crystal, space group, theory, average volume per atom [Å³/atom], expt.
UIr3, Pm-3m, PBE, 16.6, volume 16.28 Å³/atom (diffraction)
monoclinic NaBi3S5, C2/m, PBE, 26.3, -
trigonal Zn2BeF6, P-31m, r2SCAN+rVV10, 9.6, -
tetragonal Al2CrSe4, I-4, r²SCAN, 25.4, -
orthorhombic hydrogen fluoride, Cmc21, PBE, 11.8, -
orthorhombic TlBaSnSbTe5, Cmc21, r2SCAN+rVV10, 35.6, -
rhombohedral NaScTe2, R-3m, r2SCAN+rVV10, 28.4, -
tetragonal EuOs4B4, P42/nmc, PBE, 12.2, -
cubic potassium hexafluoroarsenate, F-43m, PBE0, 18.6, "KAsF6 (R-3): volume 14.17 Å³/atom (291 K, diffraction)"
tetragonal Ca4ScSbSe4, I4/m, vdW-DF3-opt2, 25.5, -
orthorhombic Nb3Re2RuGe3, Ima2, r²SCAN, 15.7, -
hexagonal Ti5RhSb3, P63/mcm, r²SCAN, 17.9, -
K4MgCr2F11, C2/c, r2SCAN+U, 14.7, -
orthorhombic CH2B2O2, I212121, PBE, 12.4, -
Li8V9O12(AsO4)7, P1, r2SCAN+U, 11.3, -
tetragonal LiMn(O2)(PO4), P42/m, r2SCAN+U, 10.4, -